Calculated properties

TiS [P-6m2] by DFT-r2SCAN => cell volume per atom 14.9 Å3/atom [expt.: TiS (R-3m): volume = 14.86 Å³/atom (diffraction)]
tetragonal Pt₂LaSi₂ [I4/mmm, tetragonal] by DFT-r2SCAN => cell volume per atom 18.2 Å3/atom